Computed values

- Ru3Rh2Al5 [P4/mmm]: GGA-PBEsol volume 13.1 A^3/atom
- face-centered cubic Co: GGA-PBEsol total magnetic moment per atom 1.62 μB per atom [lab value: saturation moment per atom 1.7 μB (fcc, bulk phase value)]
- ZrSnS2Se2, sheet: GGA-PBEsol (remark: without LO-TO splitting) highest phonon wavenumber at q = 0 (without LO–TO splitting) 318 cm^-1
- TiMo2Si6 [C222], +4.5% shear strain between [010] and [001]: PET-MAD-S 1.6 (machine-learned potential) energy difference ΔE with respect to the unstrained lattice 11.50 meV/atom, shearing stress 6.195 GPa
- V6O7F5 [Amm2, no. 38], Amm2 order with 62% unlike pairs: HSE largest local spin magnetic moment μ_spin 1.569 Bohr magnetons
- Cs [Im-3m, no. 229]: WC volume 110.7 A^3/atom [lab value: volume 110.45 Å³/atom (5 K, diffraction)]
- RuGe [P6_3/mmc, no. 194], started as wurtzite: DFT-LDA E_f 0.28 eV atom⁻¹
- GaIn2BN4 [P3m1]: GGA-PBEsol effective mass of electrons 0.10 mₑ
- ordered Sn0.5Si0.125Ge0.375 [P3m1, no. 156]: GGA-PBE volume 29.6 A^3/atom
- Al3GaMnO7 [Cmme, no. 67]: r²SCAN total magnetic moment per atom 0.42 μB per atom
- Eu6Pd6P17 [I-43m]: PBE+U a-axis lattice constant 10.52 Å
- ZnHgSTe [R3m, no. 160]: SevenNet-0 (machine-learned potential) incompressibility 41 GPa
- AlGa3P4 [P-43m]: GGA-PBEsol harmonic average of the effective mass of holes over crystal directions 0.243 mₑ
- TiZn [Pm-3m], on the lattice of MnZn: GGA-PBEsol ⟨dNN⟩ 2.543 Å, average distance from the Ti site to its 8 nearest neighbors 2.543 Å
- Pb5SSeTe3 [I4mm, no. 107], +1.6% uniaxial strain along [001]: GGA-PBE mean ε_trans -0.160 %
- PdNi [R-3m, no. 166]: GGA-PBE E_f 0.06 eV atom⁻¹
- BaCd2Sb2 [P-3m1]: GGA-PBE mass density 6.001 g/cc, ⟨dNN⟩ 3.056 Å, a-axis lattice constant 4.870 Å, cell parameter along the c axis 8.159 Å, average distance from the Sb site to its 4 nearest neighbors 2.956 Å [lab value: a = 4.77, c = 8.08 Å (single crystal, single-crystal X-ray diffraction)]
- HfTa2W2Cr [C2/m]: PET-OMat-S (machine-learned potential) volume 17.3 A^3/atom
- Zr4Cu4HgGe [Cmmm], +0.5% biaxial strain in the (010) plane: GGA-PBEsol longest Zr–neighbour distance in the first coordination sphere 3.240 Å, out-of-plane strain ε⊥ for the (010) orientation -0.449 %
- Fe3PdF8 [P1, no. 1]: PBE+U total magnetic moment per atom 0.00 μB per atom
- Co2PtGe6 [Immm, no. 71]: GGA-PBE E_f -0.21 eV atom⁻¹
- TiWNb3Ru5 [Pm]: GGA-PBE average distance from the W site to its 14 nearest neighbors 2.878 Å
- CuAl [P-1, no. 2], -2% uniaxial strain along [001]: GGA-PBE volume 14.0 A^3/atom [lab value: unstrained CuAl (C2/m): volume 14.03 Å³/atom (diffraction)]
- Al6WTi [C2/m, no. 12]: EAM (force field) (remark: doubtful: it relaxed to a cell whose proportions differ from the given one's by over 8%) incompressibility 81 GPa